Compound, Space group, Method, Theoretical widest DOS gap near the Fermi level EF [eV], Theoretical energy of the lowest unoccupied state relative to the highest occupied state [eV], measured
CdZnSe2, P3m1, r2SCAN+D3(BJ)-ATM, 1.267, 1.267, "CdZnSe2 (alloy, F-43m): band gap = 2.1 eV (experimental value quoted from Adachi's 2009 compilation)"
Zn2SnGeO6, R3, DFT (LDA), 1.103, 1.103, -